Calculated properties

Within LAK, CaYIrRh3 (space group R3m) is found to have an electronic DOS in a window of about ±0.2 eV centered on the Fermi energy of 0.778 states/eV per atom.

Ca3CoC4 (space group C2/m) (-0.5% biaxial strain in the (100) plane) was studied in DFT-PBEsol, where its electronic DOS in a window of about ±0.2 eV centered on the Fermi energy equals 0.309 states/eV per atom, its energy relative to the unstrained structure equals 0.191 meV/atom and its mean in-plane stress σ_∥ (positive = tensile) equals -0.430 GPa.

Within PET-MAD-S 1.6 (machine-learned potential), Hf2ZrTi3N6 (space group C2/m) (remark: without LO-TO splitting) is found to have an ω_max(Γ) of 555 cm-1.

CdInGaSe2Te2 (space group C2) was studied in DFT-r2SCAN, where its minimum first-shell distance around Ga equals 2.434 Å and its distance from gallium to the furthest atom in its first coordination sphere equals 2.622 Å.

CuMn2InS4 (space group I-42m) was studied in DFT-PBEsol, where its mean atomic volume equals 20.0 Å^3/atom.

TaWTi2C4 (space group Pmm2) was studied in DFT-r2SCAN, where its electronic DOS in a window of about ±0.2 eV centered on the Fermi energy equals 0.665 states/eV per atom.

Ni3In (space group Pm-3m) (-1.2% uniaxial strain parallel to [001]) was studied in PBEsol+DMFT, where its largest local d moment surviving at long times in the paramagnet equals 0.209 μ_B, its largest instantaneous d-electron local moment equals 1.002 μ_B and its quasiparticle mass renormalization equals 1.897.

Al3N2As (space group P3m1) was studied in DFT-PBEsol, where its mean atomic volume equals 13.5 Å^3/atom.

MgNiSi (space group P4/nmm) was studied in DFT-r2SCAN, where its theoretical band gap equals 0.00 eV.

Ta2RuAl3 (space group R-3m) was studied in DFT-PBEsol, where its electronic DOS in a window of about ±0.2 eV centered on the Fermi energy equals 0.759 states/eV per atom, its G_VRH equals 106.1 GPa, its E_Hill equals 268.7 GPa, its C11 equals 314.5 GPa, its C12 equals 113.1 GPa and its C13 equals 132.2 GPa.

NbRu2Al (space group Fm-3m) (+1% uniaxial strain along [111]) was studied in DFT-HSE06 (remark: doubtful), where its theoretical direct gap E_g,dir equals 0.529 eV.

L12 Pt3In (space group Pm-3m) was studied in DFT (LDA), where its electronic DOS in a window of about ±0.2 eV centered on the Fermi energy equals 0.724 states/eV per atom and its average electron speed at the Fermi level equals 4.085 10⁵ m/s.

Within DFT-r2SCAN, V6WPt (space group I4/mmm) is found to have an electronic DOS in a window of about ±0.2 eV centered on the Fermi energy of 0.644 states/eV per atom.

silver lanthanum molybdate (LaAgMo2O8) (space group I-4) was studied in r2SCAN+rVV10, where its m_h* (harmonic average over directions) equals 5.223 mₑ.

Within DFT-HSE06, ordered Mg0.5Cd0.5CN2 (space group R-3m) ((1,1) superlattice) is found to have a theoretical band gap of 4.27 eV.

Pt2Cu5Ag (space group I4/mmm) was studied in DFT (LDA) (remark: doubtful: it includes the strain energy of another functional's geometry), where its excess enthalpy over a mechanical mixture of Pm-3m PtCu3 and Pm-3m PtAg3 equals 45.55 meV/atom.

Pb4CdSnTe6 (space group P-3m1) was studied in LAK (remark: doubtful: it includes the strain energy of another functional's geometry), where its E_f equals -0.38 eV atom⁻¹.

Ta5V (space group Cmmm) (+2.25% isotropic strain within the (010) plane) was studied in WC, where its electronic DOS in a window of about ±0.2 eV centered on the Fermi energy equals 1.521 states/eV per atom.

ordered Sr0.25Ca0.75S (space group P4/mmm) (-0.75% uniaxial strain parallel to [110]) was studied in r2SCAN+D3(BJ), where its mean atomic volume equals 23.7 Å^3/atom.

ordered Ta0.2Nb0.8N (space group P-6m2) was studied in DFT (LDA), where its E_f equals -1.58 eV atom⁻¹.

As measured, TiIr3 (Pm-3m) at ambient pressure has a volume of 14.21 Å³/atom (diffraction). Within DFT-r2SCAN, L12 TiIr3 (space group Pm-3m) (at 2 GPa) is found to have a mean atomic volume of 14.2 Å^3/atom.

AuAgCu (space group Imm2) was studied in DFT-PBEsol, where its VRH Poisson's ratio equals 0.404, its longitudinal acoustic velocity (polycrystalline average) equals 3.753 km s⁻¹, its speed of sound (shear waves, polycrystal) equals 1.506 km s⁻¹ and its Debye temperature from elastic wave velocities equals 205.6 K.

AgMn2GaTe4 (space group I-42m) was studied in DFT-PBEsol, where its electron band mass equals 0.74 mₑ.

Measurements on unstrained MgTe (F-43m) find a band gap of 3.6 eV. MgTe (space group R-3m) (+1% uniaxial strain along [11-20]) was studied in TASK, where its theoretical direct gap E_g,dir equals 4.117 eV.